Computed values

crystal; space group; system; functional; result; lab value
orthorhombic Pd2Au2In3Sn; Amm2, No. 38; -; MACE-MPA-0 (machine-learned potential); incompressibility 70 GPa; -
hexagonal Ta3SeI7; P6_3mc, No. 186; -; PET-MAD-S 1.6+D3(BJ) (machine-learned potential); average volume per atom 31 Å3/atom; -
tetragonal HgZnSiTe4; I-4, No. 82; -; HSE06 hybrid DFT; calculated lowest direct band-gap energy E_dir 1.770 eV; -
rhombohedral MoCo3GeSi3; R3, No. 146; 4 GPa; PET-OMat-S (machine-learned potential); average volume per atom 12 Å3/atom; -
Pb3SnTi2O9; P4/mmm; -; GGA-PBE; average volume per atom 13 Å3/atom; -
purple plague (AuAl2); Fm-3m, No. 225; lattice parameters set to AuGa2 values; GGA-PBEsol; incompressibility 94 GPa; -
rhombohedral BiFeO3; R3c, No. 161; FM spin arrangement; GGA-PBEsol; "lattice parameter a 5.478 Å; c-axis length 13.45 Å; mass density 8.914 g/cm^3; avg. NN distance rNN 2.035 Å"; "BiFeO3 (rhombohedral R3c): density 8.33 g/cm³ (powder, X-ray density, XRD Rietveld); BiFeO3 (rhombohedrally distorted perovskite, R3c): a = 5.579, c = 13.869 Å (ceramic, 298 K)"
tetragonal YNi2Si2; I4/mmm, No. 139; -; GGA-PBEsol; product of resistivity and electron mean free path along the c direction 7.552 10⁻¹⁶ Ω m²; -
GeHf2N4; P21/m; -; SevenNet-l3i5 (machine-learned potential); incompressibility 125 GPa; -
1T-SnSe2; P-3m1, No. 164; -; HSEsol; calculated Eg 0.9 eV; band gap 1.23 eV (piezoreflectance and absorption)
rhombohedral BiSb3S2Te4; R3m, No. 160; (001) biaxial strain, ε = +2.4%; PET-OMat-S+D3(BJ) (machine-learned potential); average volume per atom 30 Å3/atom; -
chalcostibite-type CuSbSe2; -; (001) biaxial strain, ε = -1.5%; HSE06 hybrid DFT; calculated Eg 1.2 eV; unstrained CuSbSe2 (Pnma): optical gap 1.05 eV
In3GaS4; P3m1; on the lattice of In3GaSe4; PBEsol+D3; mh* (harmonic average over directions) 0.439 m₀; -
trigonal TaCrAlC; P-3m1, No. 164; -; r2SCAN meta-GGA; average volume per atom 13 Å3/atom; -
orthorhombic ordered Cd0.5Zn0.5S0.5Se0.5; Pmm2, No. 25; -; Stillinger-Weber (force field); average volume per atom 24 Å3/atom; -
tetragonal TiNbO4; I-4m2, No. 119; -; HSE06 hybrid DFT; magnetic moment per atom 0.2 μB/atom; -